MACE-MPA-0 (machine-learned potential) predicts that SnPb4Te5 in #12 (+1% biaxial strain in the (100) plane) has a volume of 35.2 Å³/atom.
MACE-MPA-0 (machine-learned potential) predicts that LiLaIn6 in P4/mmm has a volume of 25.5 Å³/atom.
PBEsol predicts that MgCd4ZnS6 in P3m1 (+2.4% biaxial strain in the (10-10) plane) has a volume of 24.0 Å³/atom.
rev-vdW-DF2 gives Ga2Se2Te in #160 a volume of 23.7 Å³/atom. In the lab, Ga2Se2Te (I41md) shows a volume of 28.26 Å³/atom (diffraction).